Within r²SCAN+rVV10, Cl6 Cs2 K1 La1 (P21/c) is found to have a formation energy of -2.55 eV atom⁻¹. Within r2SCAN, ordered Mg0.75Hg0.25 (P63/mmc) is found to have a mean Bader basin volume V_Bader of Mg of 8.7 Å^3 and a mean Bader basin volume V_Bader of Hg of 60.5 Å^3. RuRh6Zn (P4/mmm) was studied in r2SCAN, where its mean Bader charge on ruthenium atoms equals 0.27 e, its mean Bader charge on rhodium atoms equals -0.13 e and its mean Bader charge on zinc atoms equals 0.50 e. Mg6 Sr1 Zn6 (Immm) was studied in r2SCAN, where its spectral reflectance R(λ) at 450 nm equals 79 %, its spectral reflectance R(λ) at 550 nm equals 79 %, its spectral reflectance R(λ) at 633 nm equals 80 % and its spectral reflectance R(λ) at 650 nm equals 80 %. Within r2SCAN, ordered TiGe0.5Si0.5 (Amm2) is found to have a mean interband ε″ (800–2500 nm) of 38. Within r2SCAN, Hf1 Sc1 Y1 (Cmcm) is found to have an unscreened Drude ħω_p of 2.77 eV, a smallest principal Drude plasma energy ħω_p of 1.91 eV, a first (lowest) plasmon energy of 14.36 eV, a solar absorptance of an opaque sample of 43 %, a daylight transmittance of a 10 nm film of 23 % and a spectral extent of optical hyperbolicity of 0.00 eV. In2 Li1 Sr3 (P-3m1) was studied in r2SCAN, where its electronic DOS at the Fermi energy equals 0.55 per eV per atom. Within r2SCAN, Al1 La1 Y2 (P4/mmm) is found to have a rigidity modulus of 26.6 GPa, an elastic modulus (E) of 65.9 GPa, a Poisson ratio of 0.24, a density ρ of 4.85 g/cm³, a bulk modulus (K) of 42.1 GPa and a universal anisotropy of 3.5. Within r2SCAN, La1 Sr1 Zn4 (Imm2) is found to have an unscreened Drude ħω_p of 3.36 eV, a smallest principal Drude plasma energy ħω_p of 3.01 eV, a first (lowest) plasmon energy of 11.80 eV, a LSPR quality factor −ε′/ε″ (λ = 633 nm) of 0.57, a solar absorptance of an opaque sample of 35 % and a daylight transmittance of a 10 nm film of 29 %. Within r2SCAN, Zr2SbAs (P63/mmc) is found to have a calculated energy gap including spin-orbit interaction of 0.00 eV. Within r2SCAN, In1 Mg6 Pd5 (Immm) is found to have an ε″ (interband, 0.5 eV) of 85, an ε″ (interband, 0.75 eV) of 39, an ε″ (interband, 1 eV) of 16, an ε″ (interband, 1.25 eV) of 8.3, an ε″ (interband, 1.5 eV) of 5.6 and an ε″ (interband, 2 eV) of 6.2. Within HSE06, P2 Ru4 Zn1 (Pnma) is found to have a calculated band gap of 0.00 eV. F7 Fe5 O3 (C2) was studied in r²SCAN+U, where its m_e* (DOS) equals 15 m_0, its effective density of states in the conduction band at 300 K equals 1.4e+21 cm^-3, its energy offset of the next same-spin conduction band equals 0.03 eV, its spin splitting between the conduction band edges equals 0.27 eV, its density of states effective mass of holes equals 14 m_0 and its N_v at 300 K equals 1.3e+21 cm^-3. Within r²SCAN+U+rVV10 shifted to the HSE06 gap, Cl8 Mn1 Na2 Np1 (P2/m) is found to have a calculated offset of the absorption onset above the band gap of 0.32 eV, a photon energy at which the direct absorption coefficient reaches 10 μm⁻¹ of 5.16 eV, an α_direct at λ = 589 nm of 0.00 per μm and a theoretical maximum power conversion efficiency of a 0.5 μm thick solar cell from direct absorption of 6.6 %. Ta6WRu5 (Immm) was studied in r2SCAN, where its formation energy equals -0.35 eV atom⁻¹. Within r2SCAN, Rh1 Ru1 Si2 Sr2 (P-4m2) (remark: metallic, and in good metals electrons carry most of the heat) is found to have a Pugh's ratio B/G of 1.17, a longitudinal sound velocity v_L of 4.08 km s⁻¹, a speed of sound (transverse waves) of 2.58 km s⁻¹, a mean acoustic wave velocity of 2.84 km s⁻¹, a Debye temperature of 289 K and a minimum lattice thermal conductivity of 0.60 W m⁻¹ K⁻¹. PtAl6Si2 (P-62m) was studied in r2SCAN, where its mean Bader charge on platinum atoms equals -4.57 e, its mean Bader charge on aluminum atoms equals 1.62 e and its mean Bader charge on silicon atoms equals -2.57 e. Within r²SCAN shifted to the HSE06 gap, Cs3 Cu1 F6 (C2/m) is found to have a photon energy at which the direct absorption coefficient reaches 1 μm⁻¹ of 4.23 eV, a calculated offset of the absorption onset above the band gap of 0.01 eV, a photon energy at which the direct absorption coefficient reaches 10 μm⁻¹ of 4.23 eV, an α_direct at λ = 589 nm of 0.00 per μm and a theoretical maximum power conversion efficiency of a 0.5 μm thick solar cell from direct absorption of 0.0 %. Within r2SCAN, Al1 Ca3 P3 (P21/c) is found to have an effective hole mass along a direction 19° from the a axis of 0.40 m_0, a m_h* along b of 1.2 m_0 and a hole eff. mass (19° from ab-plane normal) of 1.6 m_0. Within r2SCAN, C1 Ge3 Lu5 (P63/mcm) is found to have a real dielectric function ε_1(633 nm) of 6.2 and an optical dielectric constant (imaginary part, 633 nm) of 12. Within r2SCAN, Co2 Ga3 Zr3 (Cmcm) is found to have a zz component of the Co electric-field-gradient tensor in its principal axis system of 4.47 ×10²¹ V/m², an EFG asymmetry parameter η at the Co site of 0.18, a Co quadrupolar coupling constant C_Q (absolute value) of 45.3 MHz and a Co NQR frequency ν_NQR (highest line) of 9.68 MHz. HfZnGa (C2/m) was studied in r2SCAN, where its spectral reflectance R(λ) at 450 nm equals 48 %, its spectral reflectance R(λ) at 550 nm equals 48 %, its spectral reflectance R(λ) at 633 nm equals 48 % and its spectral reflectance R(λ) at 650 nm equals 48 %. Ca1 Cu9 Mg2 (P63/mmc) was studied in r2SCAN, where its unscreened Drude ħω_p equals 5.24 eV, its smallest principal Drude plasma energy ħω_p equals 4.51 eV, its first (lowest) plasmon energy equals 9.03 eV, its LSPR quality factor −ε′/ε″ (λ = 633 nm) equals 1.6, its solar absorptance of an opaque sample equals 21 % and its daylight transmittance of a 10 nm film equals 38 %. Cl1 O1 Rb3 (Pnma) was studied in r²SCAN + spin-orbit coupling, where its hole-band spin splitting equals 0.00 meV, its spin-splitting coefficient α_VB equals 0.00 eV Å, its conduction-band spin splitting equals 0.00 meV and its spin-splitting coefficient α_CB equals 0.00 eV Å. Within r²SCAN+U+rVV10, Cl6 Co1 Ir1 (P1) is found to have an electronic DOS at the Fermi energy of 0.60 per eV per atom. Ag1 Ca1 Cu1 Ga2 (I-4m2) was studied in r2SCAN, where its Ca-3d N(E_F) per eV per Ca atom equals 0.47, its Cu-3d N(E_F) per eV per Cu atom equals 0.13, its Ag-4d N(E_F) per eV per Ag atom equals 0.083, its Ga-4s N(E_F) per eV per Ga atom equals 0.057 and its Ga-4p N(E_F) per eV per Ga atom equals 0.63. Within r2SCAN, Be1 Co1 Pt4 (P4/mmm) is found to have a mean Bader charge on cobalt atoms of 0.66 e, a mean Bader charge on platinum atoms of -0.58 e and a mean Bader charge on beryllium atoms of 1.65 e. Within r²SCAN+rVV10, Co1 Ru1 Si2 Sr2 (P-4m2) is found to have a d ln M/d ln V of -3.05 and a bulk modulus (K) of 26.2 GPa. Within r2SCAN, Fe3 Nb2 Zn1 (R-3m) is found to have a zz component of the Zn electric-field-gradient tensor in its principal axis system of -2.16 ×10²¹ V/m², an EFG asymmetry parameter η at the Zn site of 0.00, a Zn quadrupolar coupling constant C_Q (absolute value) of 6.37 MHz and a Zn NQR frequency ν_NQR (highest line) of 1.91 MHz. Nd1 Te2 (P4/nmm) was studied in r²SCAN+rVV10, where its worst-axis resistivity scaling figure of merit ρ_0 × λ equals 890 ×10⁻¹⁶ Ω m². Mg1 Ru1 Sn4 (I4/mcm) was studied in r2SCAN, where its ε″ (interband, 0.5 eV) equals 12, its ε″ (interband, 0.75 eV) equals 19, its ε″ (interband, 1 eV) equals 24, its ε″ (interband, 1.25 eV) equals 34, its ε″ (interband, 1.5 eV) equals 36 and its ε″ (interband, 2 eV) equals 28. K2 Mo3 O10 (C2/c) was studied in r2SCAN, where its average volume per atom equals 16.3 Å^3/atom. When it is measured, the volume is 16.02 Å³/atom (diffraction).